{"formula": "TaNb3N4", "sg": "C2/m", "case": "at 2.5 GPa", "xc": "MACE-MPA-0 (machine-learned potential)", "volume [Å³/atom]": 11.1}
{"formula": "TaNbCN", "sg": "#160", "case": "biaxial ε∥ = +2%, (0001) plane", "xc": "DFT (PBEsol)", "DOS within ~0.2 eV of EF [states/eV per atom]": 0.303, "mean magnitude of the group velocity on the Fermi surface [10⁵ m/s]": 7.483, "E(ε) − E(0) [meV/atom]": 15.42, "direction-averaged in-plane stress σip (positive for tension) [GPa]": 11.14}
{"formula": "Ta3CN2", "sg": "Amm2", "xc": "r2SCAN meta-GGA", "a [angstrom]": 5.859, "b-axis lattice constant [angstrom]": 9.057, "unit-cell edge length c [angstrom]": 5.281, "D_calc [g cm⁻³]": 13.82, "mean nearest-neighbour distance [angstrom]": 2.089}
{"formula": "Y₃AlN₄", "sg": "#65", "case": "ordered, space group Immm, 42% unlike pairs", "xc": "PW91", "remark": "doubtful: it includes the strain energy of another functional's geometry", "E − E(Cmmm ordering) [meV/atom]": 0.005}
{"formula": "LaPb₃", "sg": "#221", "case": "using the LaIn₃ cell parameters", "xc": "CHGNet 0.3.0 (machine-learned potential)", "polycrystalline longitudinal sound velocity [km s⁻¹]": 2.838, "isotropic aggregate VS [km s⁻¹]": 0.833, "Debye temperature (elastic) [K]": 93.65}
{"formula": "AlBiO4", "sg": "P3221", "xc": "DFT (PBEsol)", "remark": "doubtful", "mean electronic dielectric constant ε∞": 4.393, "direction-averaged n(0)": 2.096}
{"formula": "GeSb₂S₄", "sg": "#160", "xc": "rVV10", "enthalpy of formation [eV per atom]": -0.35}
{"formula": "wurtzite gallium(III) arsenide", "sg": "#186", "observed": "GaAs (F-43m): formation enthalpy = -17 kcal/mol (298 K)", "xc": "DFT (PBEsol)", "enthalpy of formation [eV per atom]": -0.30}
{"formula": "ordered Ga₀.₅Al₀.₅Sb", "sg": "#156", "xc": "PBE0", "theoretical band gap [eV]": 1.26}
{"formula": "Janus SnSSe", "sg": "#156", "xc": "DFT-LDA", "volume [Å³/atom]": 23.0}
{"formula": "Sb4SeTe5", "sg": "P1", "case": "+0.5% biaxial strain in the (010) plane", "xc": "r2SCAN+D3(BJ)", "volume [Å³/atom]": 32.0}
{"formula": "ZrSSe", "case": "nanosheet, biaxial strain ε∥ = +2%", "xc": "GFN1-xTB (tight binding)", "reciprocal of the direction-averaged inverse hole effective mass [m₀]": 0.533, "E(ε) − E(0) [meV/atom]": 6.651, "average in-plane stress σ2D (+ tensile, − compressive) [N/m]": 1.207}
{"formula": "zinc-blende niobium mononitride", "xc": "PW91", "DOS within ~0.2 eV of EF [states/eV per atom]": 0.691, "mean magnitude of the group velocity on the Fermi surface [10⁵ m/s]": 3.751, "total energy with respect to the NaCl-type structure [meV/atom]": 240.6}
{"formula": "WCo₃GeSi₃", "sg": "#146", "xc": "MACE-MPA-0 (machine-learned potential)", "min. optical phonon freq. at Γ (imag. as negative) [cm⁻¹]": 114.0}
{"formula": "NiZnSn₂", "sg": "#164", "xc": "DFT (PBEsol)", "single-crystal elastic constant C13 [GPa]": 53.58, "single-crystal elastic constant C33 [GPa]": 160.9, "single-crystal elastic constant C44 [GPa]": 47.64, "VRH Poisson's ratio": 0.303, "polycrystalline longitudinal sound velocity [km s⁻¹]": 4.192, "isotropic aggregate VS [km s⁻¹]": 2.229}
{"formula": "Sr2FeTaO6", "sg": "P4/mmm", "xc": "r2SCAN meta-GGA", "DOS within ~0.2 eV of EF [states/eV per atom]": 0.144, "spin polarization P close to the Fermi level [%]": -67.49, "maximum local spin moment [μ_B]": 3.995}
{"formula": "K2FeCoSe4", "sg": "C2", "case": "+2.4% biaxial strain in the (001) plane, other dimensions held", "xc": "DFT (PBE)", "mean nearest-neighbour distance [angstrom]": 2.610, "shortest Se nearest-neighbour distance [angstrom]": 2.328, "first-shell Se bond distance (max.) [angstrom]": 2.340}
{"formula": "ordered Zr₀.₅Ti₀.₅O₂", "sg": "#119", "case": "biaxial ε∥ = +2%, (001) plane", "xc": "DFT-LDA", "remark": "doubtful", "reciprocal of the direction-averaged inverse hole effective mass [m₀]": 2.182}
{"formula": "Ag2ClI", "sg": "Amm2", "xc": "rVV10", "D_calc [g cm⁻³]": 6.209, "mean nearest-neighbour distance [angstrom]": 2.916, "a [angstrom]": 4.088, "b-axis lattice constant [angstrom]": 3.977, "unit-cell edge length c [angstrom]": 12.44, "average Ag-site bond length (first coordination sphere) [angstrom]": 3.114}
{"formula": "ordered W₀.₅Mo₀.₅Te₂", "case": "nanosheet, biaxial strain ε∥ = -1.5%", "xc": "DFT (PBE)", "E_vac − EF [eV]": 4.20}
{"formula": "HgCd7S6Te2", "sg": "P3m1", "case": "+2% biaxial strain in the (0001) plane, other dimensions held", "xc": "PBE+D3(BJ)", "E(ε) − E(0) [meV/atom]": 8.539, "direction-averaged in-plane stress σip (positive for tension) [GPa]": 2.414}
{"formula": "Ge₂SbAsTe₅", "sg": "#156", "case": "biaxial ε∥ = +1%, (0001) plane", "xc": "PBE0@PBE", "remark": "doubtful: the step to a band edge, which was taken from another method's bands, may not hold here", "theoretical band gap [eV]": 0.89}
{"formula": "ordered NbAs₀.₅P₀.₅", "sg": "#44", "xc": "DFT (PBEsol)", "volume [Å³/atom]": 16.6}
{"formula": "Li₂AgSb", "sg": "#216", "observed": "a = 6.583 Å (diffraction)", "xc": "r2SCAN meta-GGA", "a [angstrom]": 6.601, "D_calc [g cm⁻³]": 5.623, "mean nearest-neighbour distance [angstrom]": 2.858}
{"formula": "Th₂SbN₂", "sg": "#139", "case": "biaxial ε∥ = -3%, (001) plane", "xc": "r2SCAN meta-GGA", "theoretical band gap [eV]": 0.00}
{"formula": "germanium(IV) sulfide (GeS₂)", "case": "nanosheet", "xc": "HSE06@PBE", "theoretical band gap [eV]": 2.58}
{"formula": "TaMo3S8", "sg": "Imm2", "xc": "r2SCAN+rVV10", "DOS within ~0.4 eV of EF [states/eV per atom]": 0.248}
{"formula": "SrPbPI", "case": "nanosheet", "xc": "DFT (PBEsol)", "a [angstrom]": 4.239, "mean nearest-neighbour distance [angstrom]": 2.967, "distance between the outermost atomic planes [angstrom]": 5.263}
{"formula": "silicon phosphide (SiP)", "case": "nanosheet, using the GeP cell parameters", "xc": "LAK", "theoretical band gap [eV]": 2.21}
{"formula": "Na₃ZnYSe₄", "sg": "#215", "xc": "DFT (PBE)", "volume [Å³/atom]": 28.5}
{"formula": "Cd₄CBr₄", "sg": "#139", "xc": "DFT (PBE)", "volume [Å³/atom]": 22.5}
{"formula": "ordered W₀.₂₅Mo₀.₇₅STe", "sg": "#6", "case": "(001) biaxial strain, ε∥ = +1.5%, ε⊥ = 0", "xc": "r2SCAN+D3(BJ)", "DOS within ~0.4 eV of EF [states/eV per atom]": 0.308, "E(ε) − E(0) [meV/atom]": 6.308, "direction-averaged in-plane stress σip (positive for tension) [GPa]": 3.077}